Simulation summary

We ran HSE on KLaHf2O6 (potassium lanthanum hafnium oxide) [Pmm2, no. 25] and found that its theoretical minimum direct band gap is 5.360 eV. When tetragonal BFO is calculated with GGA-PBEsol (remark: not the ground state), the volume per atom is 13.1 Å3/atom. Experiment gives BiFeO3 (R3c) a volume of 12.47 Å³/atom (295 K, diffraction). When IGZO (InGaZnO4) [R3m, no. 160] (uniaxial strain ∥ [11-20]: +1.6%) is calculated with GGA-PBE, the average Poisson strain is -0.549 %. We ran GGA-PBEsol on the Mg-Ag-Zn-Pb compound MgAgZnPb [F-43m, no. 216] and found that its formation energy from the elements is 0.09 eV atom⁻¹. When MgSnSSe [Pmm2, no. 25] is calculated with GGA-PBE, the volume per atom is 24.4 Å3/atom. We ran PET-MAD-S 1.6 (machine-learned potential) on the La-Ag-Al compound LaAgAl3 [I4mm, no. 107] (in the unit cell of LaCuAl3) (remark: without LO-TO splitting) and found that its highest Γ-point phonon frequency is 360 cm^-1. When MoReS4 (molybdenum rhenium sulfide) [P-6m2, no. 187] is calculated with r2SCAN+rVV10, the density of states within about 0.2 eV of the Fermi energy is 0.546 states/eV per atom. We ran PET-OMat-S (machine-learned potential) on Ti2MoAlC2 (titanium molybdenum aluminum carbide) [P63mc, no. 186] and found that its G_VRH is 126.5 GPa, its aggregate Young's modulus Y (VRH) is 306.9 GPa, its C11 is 335.3 GPa, its C12 is 85.42 GPa, its C13 is 106.2 GPa and its C33 is 339.1 GPa. We ran PET-OMat-S (machine-learned potential) on CrWMoC2 (chromium tungsten molybdenum carbide) [R3m, no. 160] (remark: without LO-TO splitting) and found that its highest Γ-point phonon frequency is 620 cm^-1. We ran GGA-PBEsol on YHf2TaO8 (yttrium hafnium tantalum oxide) [I-4, no. 82] and found that its theoretical bandgap energy is 3.83 eV. We ran LAK on B4Ge [R-3m] and found that its volume per atom is 9.9 Å3/atom. We ran GFN1-xTB (tight binding) on rock-salt SiC [Fm-3m] (+3% biaxial strain in the (001) plane) and found that its min. optical phonon freq. at Γ (imag. as negative) is -133.1 cm^-1. When Cu3Ba2As2O2 [I4/mmm, no. 139] is calculated with GGA-PBEsol (remark: doubtful), the density of states within about 0.2 eV of the Fermi energy is 0.478 states/eV per atom. When Li2NbSe2 (lithium niobium selenide) [Fmm2, no. 42] is calculated with SevenNet-0 (machine-learned potential), the volume per atom is 21.3 Å3/atom. When ordered Sn0.25Ge0.5Si0.25O2 [Imm2, no. 44] is calculated with GGA-PBEsol, the lattice parameter a is 6.269 Å, the unit-cell edge length b is 6.371 Å, the c lattice constant is 5.855 Å, the volumetric mass density is 5.967 g cm⁻³, the average distance from each atom to its closest neighbor is 1.854 Å and the d_min(Si–first shell) is 1.794 Å. When BiAlS3 (bismuth aluminum sulfide) [R3c, no. 161] (at 0.5 gigapascals) is calculated with GGA-PBEsol (remark: without LO-TO splitting), the highest Γ-point phonon frequency is 349 cm^-1. We ran GGA-PBE on Pb2HfSnO6 (lead hafnium tin oxide) [Fm-3m, no. 225] and found that its volume per atom is 14.1 Å3/atom. We ran GGA-PBE on the Sc-Ir-Cu-Al compound Sc4IrCuAl2 [R-3m, no. 166] and found that its volume per atom is 18.2 Å3/atom. We ran r²SCAN on the Zr-Li compound ZrLi [P4/nmm, no. 129] and found that its volume per atom is 21.8 Å3/atom. We ran revTPSS on the Ti-Mo-Al compound TiMoAl4 [Amm2, no. 38] and found that its density of states within about 0.2 eV of the Fermi energy is 0.628 states/eV per atom. We ran r²SCAN on zinc-blende aluminum nitride and found that its volume per atom is 10.4 Å3/atom. Experiment gives AlN (P63mc) a volume of 10.43 Å³/atom (diffraction). We ran GGA-PBE on Y2Ni3PCl [R3m] (-2% uniaxial strain along [0001]) and found that its lattice parameter a is 5.371 Å, its c lattice constant is 14.74 Å, its volumetric mass density is 5.686 g cm⁻³, its average distance from each atom to its closest neighbor is 2.388 Å, its d_min(Y–first shell) is 2.716 Å and its longest Y–X distance (X = first-shell neighbor) is 3.200 Å. When ordered Sn0.2Si0.8C [P3m1, no. 156] is calculated with GGA-PBEsol (remark: without LO-TO splitting), the highest Γ-point phonon frequency is 920 cm^-1. We ran PET-OMat-S (machine-learned potential) on the Ta-Fe-Ga compound Ta2Fe3Ga [P63/mmc, no. 194] and found that its min. optical phonon freq. at Γ (imag. as negative) is 60.05 cm^-1. We ran PET-OMat-S (machine-learned potential) on InGaAlSb3 (indium gallium aluminum antimonide) [Imm2, no. 44] (ε_biax = -2% in the (100) plane) (remark: without LO-TO splitting) and found that its highest Γ-point phonon frequency is 314 cm^-1. When RuCo3Si4 (ruthenium cobalt silicide) [R3, no. 146] is calculated with GGA-PBEsol, the net magnetization is 0.10 μB per atom. When BaNiCr3O8 (barium nickel chromium oxide) [R-3m, no. 166] is calculated with r²SCAN, the largest single-site spin moment (m_max) is 2.310 Bohr magnetons. When PbCsBrCl2 perovskite [P4/mmm, no. 123] (ε_biax = -3% in the (100) plane) is calculated with MACE-MPA-0 (machine-learned potential), the volume per atom is 38.0 Å3/atom. When a sheet of GeAsSe (+2% biaxial strain in its plane) is calculated with PET-MAD-S 1.6+D3(BJ) (machine-learned potential) (remark: without LO-TO splitting), the highest Γ-point phonon frequency is 306 cm^-1. When KNa2VO3 (potassium sodium vanadium oxide) [Pnma, no. 62] is calculated with r²SCAN, the largest single-site spin moment (m_max) is 1.720 Bohr magnetons. We ran GGA-PBEsol on YRbOTe [Pmm2, no. 25] (ε_biax = -0.75% in the (001) plane) (remark: without LO-TO splitting) and found that its highest Γ-point phonon frequency is 401 cm^-1. When ordered Mo0.5W0.5Se1.75Te0.25 [P3m1, no. 156] is calculated with LDA (remark: doubtful: it includes the strain energy of another functional's geometry), the formation energy from the elements is -0.59 eV atom⁻¹.